We ran SevenNet-0 (machine-learned potential) on barium selenide (BaSe) [Fm3̄m] (keeping the BaTe lattice) and found that its elastic stiffness coefficient c11 is -2.26 GPa, its elastic stiffness coefficient c12 is 0.96 GPa and its elastic stiffness coefficient c44 is -3.32 GPa.
When SnZnO2 [P4mm] is calculated with MACE-MPA-0+D3(BJ) (machine-learned potential) (remark: doubtful: the cell is unstable against strain in DFT), the elastic stiffness coefficient c11 is 101.2 GPa, the elastic stiffness coefficient c12 is 63.94 GPa, the elastic stiffness coefficient c13 is 6.49 GPa, the elastic stiffness coefficient c33 is 17.58 GPa and the elastic stiffness coefficient c44 is -2.00 GPa.
When zinc-blende mercury(II) oxide is calculated with PBEsol (remark: doubtful: the cell is unstable against strain in DFT), the elastic stiffness coefficient c11 is 95.41 GPa, the elastic stiffness coefficient c12 is 95.69 GPa and the elastic stiffness coefficient c44 is -8.49 GPa.
We ran MACE-MPA-0 (machine-learned potential) on Ag₂AuSn [Fm3̄m] and found that its elastic stiffness coefficient c11 is 59.28 GPa, its elastic stiffness coefficient c12 is 79.69 GPa and its elastic stiffness coefficient c44 is 26.97 GPa.
We ran PET-OMAD-S (machine-learned potential) on AgLi3H8N4 [I-4] and found that its elastic stiffness coefficient c11 is 42.42 GPa, its elastic stiffness coefficient c12 is 16.56 GPa, its elastic stiffness coefficient c13 is 14.66 GPa, its elastic stiffness coefficient c33 is 48.71 GPa and its elastic stiffness coefficient c44 is -6.03 GPa.
We ran PET-OMat-S (machine-learned potential) on MgGeSi₂P₄ [I4̄] and found that its elastic stiffness coefficient c11 is 116.5 GPa, its elastic stiffness coefficient c12 is 59.39 GPa, its elastic stiffness coefficient c13 is 44.96 GPa, its elastic stiffness coefficient c33 is 52.78 GPa and its elastic stiffness coefficient c44 is 24.43 GPa.
We ran PET-MAD-S 1.6 (machine-learned potential) on Cs₅NaSe₃ [P6̄2m] and found that its elastic stiffness coefficient c11 is 34.31 GPa, its elastic stiffness coefficient c12 is 18.56 GPa, its elastic stiffness coefficient c13 is -6.05 GPa, its elastic stiffness coefficient c33 is 14.35 GPa and its elastic stiffness coefficient c44 is -5.13 GPa.
When CdZn2Sn [F-43m] is calculated with MACE-MPA-0 (machine-learned potential), the elastic stiffness coefficient c11 is 36.16 GPa, the elastic stiffness coefficient c12 is 54.69 GPa and the elastic stiffness coefficient c44 is -17.98 GPa.
We ran SevenNet-l3i5 (machine-learned potential) on ZnGa₂PbO₆ [P6̄m2] and found that its elastic stiffness coefficient c11 is -126.7 GPa, its elastic stiffness coefficient c12 is 547.4 GPa, its elastic stiffness coefficient c13 is 110.3 GPa, its elastic stiffness coefficient c33 is 160.6 GPa and its elastic stiffness coefficient c44 is 29.63 GPa.
When BAlAsBi [P3m1] is calculated with PBEsol (remark: doubtful: the cell is unstable against strain in DFT), the elastic stiffness coefficient c11 is 147.3 GPa, the elastic stiffness coefficient c12 is 62.05 GPa, the elastic stiffness coefficient c13 is 34.31 GPa, the elastic stiffness coefficient c33 is 122.0 GPa and the elastic stiffness coefficient c44 is -19.04 GPa.
We ran PET-OMat-S (machine-learned potential) on Eu₄HgSnS₆ [P3̄m1] and found that its elastic stiffness coefficient c11 is 63.06 GPa, its elastic stiffness coefficient c12 is 44.70 GPa, its elastic stiffness coefficient c13 is 33.59 GPa, its elastic stiffness coefficient c33 is 68.45 GPa and its elastic stiffness coefficient c44 is -52.63 GPa.
When RbNa₃O₂ [P3̄m1] (keeping the RbAg₃O₂ lattice) is calculated with PBE, the elastic stiffness coefficient c11 is 11.03 GPa, the elastic stiffness coefficient c12 is 21.04 GPa, the elastic stiffness coefficient c13 is 5.93 GPa, the elastic stiffness coefficient c33 is -2.79 GPa and the elastic stiffness coefficient c44 is 4.18 GPa.
When Ni₂VSb [Fm3̄m] is calculated with PBE (remark: doubtful: the cell is unstable against strain in DFT), the elastic stiffness coefficient c11 is 136.9 GPa, the elastic stiffness coefficient c12 is 165.0 GPa and the elastic stiffness coefficient c44 is 61.48 GPa.
When Pt₃Cu₃Al₂ [R3̄m] is calculated with PET-OMat-S (machine-learned potential), the elastic stiffness coefficient c11 is 268.5 GPa, the elastic stiffness coefficient c12 is 127.8 GPa, the elastic stiffness coefficient c13 is 113.6 GPa, the elastic stiffness coefficient c33 is 244.3 GPa and the elastic stiffness coefficient c44 is 25.30 GPa.
We ran PET-MAD-S 1.6 (machine-learned potential) on B2 TaRu [Pm-3m] (remark: doubtful: the cell is unstable against strain in DFT) and found that its elastic stiffness coefficient c11 is 211.1 GPa, its elastic stiffness coefficient c12 is 218.1 GPa and its elastic stiffness coefficient c44 is 82.80 GPa.
When Cs4BiNbCl12 [P-3m1] is calculated with MACE-MPA-0 (machine-learned potential), the elastic stiffness coefficient c11 is 11.65 GPa, the elastic stiffness coefficient c12 is 3.21 GPa, the elastic stiffness coefficient c13 is 2.83 GPa, the elastic stiffness coefficient c33 is 6.60 GPa and the elastic stiffness coefficient c44 is -0.36 GPa.
We ran rev-vdW-DF2 on SrSnO₂ [P4mm] (remark: doubtful: the cell is unstable against strain in DFT) and found that its elastic stiffness coefficient c11 is 82.88 GPa, its elastic stiffness coefficient c12 is 105.6 GPa, its elastic stiffness coefficient c13 is 41.93 GPa, its elastic stiffness coefficient c33 is 31.95 GPa and its elastic stiffness coefficient c44 is 27.54 GPa.
When CsRe₂P₂ [I4/mmm] is calculated with PET-OMat-S (machine-learned potential), the elastic stiffness coefficient c11 is 62.01 GPa, the elastic stiffness coefficient c12 is 97.42 GPa, the elastic stiffness coefficient c13 is 26.36 GPa, the elastic stiffness coefficient c33 is 59.13 GPa and the elastic stiffness coefficient c44 is 18.48 GPa.
We ran PET-OMAD-S (machine-learned potential) on Ga₅BN₄Sb₂ [P3m1] and found that its elastic stiffness coefficient c11 is 191.7 GPa, its elastic stiffness coefficient c12 is 91.28 GPa, its elastic stiffness coefficient c13 is 39.00 GPa, its elastic stiffness coefficient c33 is 136.8 GPa and its elastic stiffness coefficient c44 is -10.41 GPa.
When Al₄PbSi [R3m] is calculated with MACE-MPA-0 (machine-learned potential) (remark: doubtful: it relaxed to a cell whose proportions differ from the given one's by over 8%), the elastic stiffness coefficient c11 is 49.94 GPa, the elastic stiffness coefficient c12 is 51.04 GPa, the elastic stiffness coefficient c13 is 38.80 GPa, the elastic stiffness coefficient c33 is 52.18 GPa and the elastic stiffness coefficient c44 is 13.41 GPa.
When FeCu2 [Fm-3m] is calculated with PET-OMat-S (machine-learned potential), the elastic stiffness coefficient c11 is 98.70 GPa, the elastic stiffness coefficient c12 is 104.9 GPa and the elastic stiffness coefficient c44 is -9.26 GPa.
When HfZrGeTiO₈ [I4̄] (keeping the HfZrGeSiO₈ lattice) is calculated with PBEsol, the elastic stiffness coefficient c11 is 448.2 GPa, the elastic stiffness coefficient c12 is 232.5 GPa, the elastic stiffness coefficient c13 is 154.7 GPa, the elastic stiffness coefficient c33 is 354.8 GPa and the elastic stiffness coefficient c44 is 37.31 GPa.
When KInSe₂ [P4̄m2] is calculated with PBEsol (remark: doubtful: the cell is unstable against strain in DFT), the elastic stiffness coefficient c11 is 50.17 GPa, the elastic stiffness coefficient c12 is 6.43 GPa, the elastic stiffness coefficient c13 is 21.04 GPa, the elastic stiffness coefficient c33 is 57.83 GPa and the elastic stiffness coefficient c44 is -10.25 GPa.
We ran CHGNet 0.3.0 (machine-learned potential) on MnRuO₃ [R3c] and found that its elastic stiffness coefficient c11 is 149.6 GPa, its elastic stiffness coefficient c12 is 130.7 GPa, its elastic stiffness coefficient c13 is 123.8 GPa, its elastic stiffness coefficient c33 is 147.5 GPa and its elastic stiffness coefficient c44 is 7.00 GPa.
When disodium oxide (Na₂O) [Pn3̄m] (keeping the Ag₂O lattice) is calculated with PBEsol, the elastic stiffness coefficient c11 is 48.93 GPa, the elastic stiffness coefficient c12 is 70.50 GPa and the elastic stiffness coefficient c44 is 6.80 GPa.
We ran MACE-MPA-0 (machine-learned potential) on Ni₅Co₄Pd [P4/m] and found that its elastic stiffness coefficient c11 is 224.9 GPa, its elastic stiffness coefficient c12 is 179.2 GPa, its elastic stiffness coefficient c13 is 165.2 GPa, its elastic stiffness coefficient c33 is 275.4 GPa and its elastic stiffness coefficient c44 is 112.2 GPa.
Experiment gives SnO2 (P42/mnm) a C11 of 261.7 GPa (cassiterite (rutile structure), 298 K), a C12 of 177 GPa (single crystal, ultrasonic pulse superposition), a C13 of 156 GPa (single crystal, ultrasonic pulse superposition), a C33 of 449 GPa (single crystal, ultrasonic pulse superposition) and a C44 of 103.1 GPa (single crystal, 300 K). When rutile stannic oxide is calculated with PBE+D3, the elastic stiffness coefficient c11 is 129.4 GPa, the elastic stiffness coefficient c12 is 195.7 GPa, the elastic stiffness coefficient c13 is 121.4 GPa, the elastic stiffness coefficient c33 is 355.3 GPa and the elastic stiffness coefficient c44 is 75.00 GPa.
We ran PBE+D3(BJ) on CdSn₃O₄ [P4mm] (remark: doubtful: the cell is unstable against strain in DFT) and found that its elastic stiffness coefficient c11 is 70.79 GPa, its elastic stiffness coefficient c12 is 69.83 GPa, its elastic stiffness coefficient c13 is 15.77 GPa, its elastic stiffness coefficient c33 is 30.01 GPa and its elastic stiffness coefficient c44 is -63.96 GPa.
We ran SevenNet-0 (machine-learned potential) on LiNaO₂ [P4/mmm] (remark: doubtful: the cell is unstable against strain in DFT) and found that its elastic stiffness coefficient c11 is 61.46 GPa, its elastic stiffness coefficient c12 is 89.89 GPa, its elastic stiffness coefficient c13 is 30.44 GPa, its elastic stiffness coefficient c33 is 123.1 GPa and its elastic stiffness coefficient c44 is -13.20 GPa.
We ran PBE on CoPd [Pm3̄m] (remark: doubtful: the cell is unstable against strain in DFT) and found that its elastic stiffness coefficient c11 is 125.6 GPa, its elastic stiffness coefficient c12 is 191.8 GPa and its elastic stiffness coefficient c44 is 105.9 GPa.
We ran PBE on Cd2PbSSe2 [I-4m2] (remark: doubtful: the cell is unstable against strain in DFT) and found that its elastic stiffness coefficient c11 is 57.06 GPa, its elastic stiffness coefficient c12 is 26.66 GPa, its elastic stiffness coefficient c13 is 37.85 GPa, its elastic stiffness coefficient c33 is 53.82 GPa and its elastic stiffness coefficient c44 is -31.35 GPa.
We ran GFN1-xTB (tight binding) on ZrSi3C4 [P3m1] and found that its elastic stiffness coefficient c11 is 323.6 GPa, its elastic stiffness coefficient c12 is 104.4 GPa, its elastic stiffness coefficient c13 is 79.06 GPa, its elastic stiffness coefficient c33 is 315.8 GPa and its elastic stiffness coefficient c44 is -25.46 GPa.